Formula, Space group, System, observed, Method, Remark, Computed energy gap [eV]
scheelite-type YVO4, -, (100) plane strained biaxially by +1.2%, unstrained YVO4 (I41/amd): band gap = 3.5 eV, HSE06 hybrid DFT, -, 4.46
MgHgS2, P21/m, -, -, HSEsol, -, 2.11
Al3B3N3SbP2, P31m, -, -, GW (G0W0 from HSE06), -, 1.78
KLaSn2O6, P4/mmm, +2.4% axial strain in the [100] direction, -, HSE06@PBE, -, 2.99
YbMn2Sn2, I4/mmm, -, -, r2SCAN meta-GGA, not the ground state; 4f levels left out, 0.00
BeMn2Se2Te, P3m1, -, -, DFT (PBEsol), not the ground state, 0.00
Ti3Cu4, I4/mmm, -2.4% axial strain in the [001] direction, -, PBEsol+DMFT, -, 0.00
AgF2, Cmce, (010) plane strained biaxially by +1%, "unstrained AgF2 (alpha-AgF2, Pbca): band gap = 2.2 eV (ceramic, spectroscopic ellipsometry)", HSE06+D3(BJ), -, 0.00
SiBi4Te7, P-3m1, "biaxially strained by +1.5% in the (0001) plane, cell otherwise fixed", -, r²SCAN+rVV10, -, 0.73
L12 CrPd3, Pm-3m, -, -, DFT-LDA, -, 0.00
C2F6Hg2O6S2, P-1, under an applied pressure of 6 GPa, -, DD-RSH-CAM, -, 6.25
CaNiF6, R-3, -, -, HSE06 hybrid DFT, -, 4.34
Pb5CdTe6, P-3m1, under an applied pressure of 2 GPa, -, DFT (PBEsol), -, 0.41
Cd4SSe2Te, Amm2, under an applied pressure of 2 GPa, -, HSE06 hybrid DFT, -, 1.13
YFeC2, Amm2, -, -, HSE03, -, 0.00
La5As4Bi, I4/mmm, -3% uniaxial strain along [110], -, HSE06 hybrid DFT, -, 0.00